Computed values

Zn₄S₃Se (No. 156) was studied in Stillinger-Weber (force field) (remark: without LO-TO splitting), where its top zone-centre optical mode equals 465 cm⁻¹. WTi2VO8 (C222) was studied in SevenNet-0 (machine-learned potential) (remark: doubtful: it relaxed to a cell whose proportions differ from the given one's by over 8%; without LO-TO splitting), where its top zone-centre optical mode equals 811 cm⁻¹. Within r2SCAN meta-GGA, Hf₃TiO₈ (No. 65) (in the Hf₃ZrO₈ lattice) (remark: without LO-TO splitting) is found to have a top zone-centre optical mode of 684 cm⁻¹. Within DFT (PBEsol), a sheet of ScSbSeTe2 (remark: without LO-TO splitting) is found to have a top zone-centre optical mode of 252 cm⁻¹. Sc₂BGe₂ (No. 139) was studied in SevenNet-0 (machine-learned potential) (remark: doubtful: it relaxed to a cell whose proportions differ from the given one's by over 8%; without LO-TO splitting), where its top zone-centre optical mode equals 864 cm⁻¹. Within DFT (PBE), a sheet of Sb2Se2Te (+1.5% biaxial strain in its plane) (remark: without LO-TO splitting) is found to have a top zone-centre optical mode of 183 cm⁻¹. Within DFT (PBEsol), B₂PN (No. 115) (remark: without LO-TO splitting) is found to have a top zone-centre optical mode of 910 cm⁻¹. Zn₃S₂Se (No. 156) (P = 3 GPa) was studied in Stillinger-Weber (force field) (remark: without LO-TO splitting), where its top zone-centre optical mode equals 477 cm⁻¹. Measurements on InYO3 (P63cm) find a highest zone-centre phonon of 611 cm⁻¹ (powder, 295 K, Raman). InYO₃ (No. 156) was studied in DFT (PBEsol) (remark: without LO-TO splitting), where its top zone-centre optical mode equals 501 cm⁻¹. Experimentally, GeO2 (rutile-type, P42/mnm) at ambient pressure has a highest zone-centre phonon of 873 cm⁻¹ (300 K, micro-Raman spectroscopy). Within DFT (PBE), rutile GeO2 (P42/mnm) (at 5 GPa) (remark: without LO-TO splitting) is found to have a top zone-centre optical mode of 816 cm⁻¹. Within LDA+U, K₂AuCuO₄ (No. 38) (remark: doubtful: it relaxed to a cell whose proportions differ from the given one's by over 8%; without LO-TO splitting) is found to have a top zone-centre optical mode of 648 cm⁻¹. SnSi₃Ge₄ (No. 25) was studied in PET-OMat-S (machine-learned potential) (remark: without LO-TO splitting), where its top zone-centre optical mode equals 390 cm⁻¹. Within MACE-MPA-0 (machine-learned potential), Pt₂AgNiSi₄ (No. 6) (remark: without LO-TO splitting) is found to have a top zone-centre optical mode of 355 cm⁻¹. Within PET-OMAD-S (machine-learned potential), In₄AlBAs₆ (No. 21) (remark: without LO-TO splitting) is found to have a top zone-centre optical mode of 499 cm⁻¹. In experiments on SrTiO3 (cubic perovskite, Pm-3m), the highest zone-centre phonon is 546 cm⁻¹ (earlier experimental reports). Within DFT (PBEsol), strontium titanate (SrTiO₃) (No. 160) (remark: without LO-TO splitting) is found to have a top zone-centre optical mode of 544 cm⁻¹. hcp silver was studied in DFT (PBE) (remark: without LO-TO splitting), where its top zone-centre optical mode equals 165 cm⁻¹.